Calculated properties

## Ga1 Se1 (C2/m, no. 12), 300 K
r²SCAN+rVV10 results
lattice thermal conductivity κL: 7.8 W m-1 K-1
isotopically pure lattice thermal conductivity: 8.0 W m-1 K-1
polycrystalline lattice thermal conductivity (100 nm grain size): 4.2 W m-1 K-1
lattice contribution to the thermal diffusivity: 4.9 mm²/s
constant-volume heat capacity: 1.58 MJ/(m³ K)
heat-capacity-weighted anharmonic phonon linewidth as a percentage of frequency: 0.74
lab value: Ga1 Se1 (P-6m2): thermal conductivity = 2 W/(m K) (single crystal, along c, 300 K, read from curves of Guseinov & Rasulov 1966)